First-principles data

Calculations on Pt₂LaSrP₂ in P3̄m1 with HSEsol yield a density of states within about 0.2 eV of the Fermi energy of 0.151 states/eV per atom.

Calculations on MgLi₂SiS₄ in I4̄ ((001) biaxial strain, ε = +2%) with PET-MAD-S 1.6 (machine-learned potential) yield a V/N of 20.5 A^3/atom.

With DFT-r2SCAN, we obtain for PbSnCd₃Se₅ in R3m a formation energy of -0.60 eV/atom.

With PET-MAD-S 1.6 (machine-learned potential), we obtain for AgSrAs in I4₁md a G_VRH of 23.59 GPa, an isotropic Young's modulus in the Voigt–Reuss–Hill (VRH) scheme of 61.63 GPa, a relative energy vs. the P6̄m2 polymorph of 18.02 meV/atom, a Poisson's ratio (Voigt–Reuss–Hill average) of 0.306, a longitudinal wave speed cL in a polycrystal of 3.792 km/s and a transverse elastic wave velocity in the polycrystal of 2.004 km/s.

Calculations on Zr2Ti2Cr3N7 in R3m with PET-OMat-S (machine-learned potential) yield a V/N of 10.0 A^3/atom.

With DFT-HSE06, we obtain for In3Al2Sb3As2 in Cm a theoretical E_gap of 0.74 eV.

Calculations on Cu₃Nb in Pm3̄m with DFT-PBEsol yield a density of states within about 0.2 eV of the Fermi energy of 1.673 states/eV per atom, a mean Fermi speed of 1.974 10⁵ m/s and a spin polarization near the Fermi level of -5.51 %.

Calculations on Rb₂TeO₂F₄ in I4/m with HLE16 yield a mean electronic dielectric constant ε∞ of 1.858, a spectral reflectance at 589 nm of 3.561 %, a real refractive index (589 nm) of 1.465, a k (589 nm) of 0.000, a real refractive index (193 nm) of 0.802 and a k (193 nm) of 0.677.

Calculations on Cu₂Fe in P2₁/m with BEEF-vdW (remark: not the ground state) yield a density of states within about 0.4 eV of the Fermi energy of 1.007 states/eV per atom and a maximum spin magnetic moment on a single atom of 2.494 μB.

Calculations on GaZr₃ in Pm3̄m with MVS yield a theoretical E_gap of 0.00 eV.

Calculations on Ag3O2 in R-3m with DFT-r2SCAN yield a density of states within about 0.2 eV of the Fermi energy of 0.794 states/eV per atom, a G_VRH of 6.11 GPa, an isotropic Young's modulus in the Voigt–Reuss–Hill (VRH) scheme of 17.54 GPa, an elastic stiffness constant C11 of 53.51 GPa, an elastic stiffness constant C12 of 43.48 GPa and an elastic stiffness constant C13 of 36.08 GPa.

Calculations on C₄H₈I₄Sn in P4̄2₁c with DFT (LDA) yield a V/N of 17.1 A^3/atom. In the lab, it shows a volume of 19.25 Å³/atom (298 K, diffraction).

Calculations on GaIrRuCr in R3m with DFT-PBEsol yield a bulk modulus K of 260 GPa.

Calculations on Kr in Im-3m with PBEsol+D3(BJ)-ATM (remark: doubtful) yield a harmonic average of the effective mass of holes over crystal directions of 2.087 mₑ.

With DFT-PBEsol, we obtain for Al₈Ga₂P₄Sb₅As in C2 (under biaxial strain of +2% in the (001) plane, other dimensions fixed) an electron band mass of 0.12 mₑ.

With WC, we obtain for AlNiCoNb in P4̄3m (remark: doubtful: it includes the strain energy of another functional's geometry) an energy relative to the ordered F4̄3m structure of -15.70 meV/atom.

Calculations on BiAg₄ in C2/m with DFT-HSE06 yield a density of states within about 0.2 eV of the Fermi energy of 0.229 states/eV per atom, a G_VRH of 15.00 GPa, an isotropic Young's modulus in the Voigt–Reuss–Hill (VRH) scheme of 42.14 GPa, a Poisson's ratio (Voigt–Reuss–Hill average) of 0.405, a longitudinal wave speed cL in a polycrystal of 2.979 km/s and a transverse elastic wave velocity in the polycrystal of 1.192 km/s.

Calculations on Ti4ZrSiN2 in P-6m2 with BEEF-vdW yield a density of states within about 0.2 eV of the Fermi energy of 0.715 states/eV per atom.

Calculations on Cd₃MgS₃Se in Pmmm ((100) biaxial strain, ε = +0.75%) with BEEF-vdW yield a density of states within about 0.2 eV of the Fermi energy of 0.060 states/eV per atom, an elastic strain energy of 0.688 meV/atom and a mean in-plane normal stress in the tension-positive convention of 0.900 GPa.

Calculations on Hg3Cu7 in C2/m with DFT-r2SCAN yield a V/N of 14.4 A^3/atom.

Calculations on AlSb in R-3m (at 2 GPa) with DFT (LDA) yield a V/N of 21.5 A^3/atom. When AlSb (F-43m) at ambient pressure is measured, the volume is 28.86 Å³/atom (diffraction).

With DFT-PBEsol, we obtain for W₈Nb in I4/mmm a density of states within about 0.2 eV of the Fermi energy of 0.423 states/eV per atom.

With DFT-HSE06, we obtain for MnFe3B4 in Cm (remark: doubtful: it includes the strain energy of another functional's geometry) an energy relative to the ordered Pmm2 structure of 6.523 meV/atom.

Calculations on AlInPAs in P3m1 with AFQMC yield a cohesive energy of 3.626 eV/atom.

Calculations on Pb3SeOI2 in Cm with DFT-PBEsol (remark: doubtful) yield an electron band mass of 0.25 mₑ.

Calculations on NiRb₂BrCl₂I in Amm2 with PET-OMat-S (machine-learned potential) yield a formation energy of -1.33 eV/atom.

With PET-OMat-S (machine-learned potential), we obtain for NiPt₉Mg₂ in P4/mmm a V/N of 15.2 A^3/atom.

With DFT-PBEsol, we obtain for LuAlH6 in R-3m (at 6 GPa) a V/N of 7.3 A^3/atom.

With LMBJ, we obtain for K₄Au₂PBi in Amm2 (-1% strain applied along the [100] axis) a theoretical E_gap of 1.73 eV.

With DSH, we obtain for C₅H₁₄ClN₃ in P2₁/c (external pressure of 6 GPa) a theoretical E_gap of 7.66 eV.

Calculations on IrSmCa₂ in Cmcm with HSE03 yield a total magnetic moment per atom of 1.56 Bohr magnetons per atom.

With PBEsol+DMFT, we obtain for GeCrF₆ in R3̄m (lattice fixed to that of GeWF₆) a theoretical E_gap of 2.46 eV.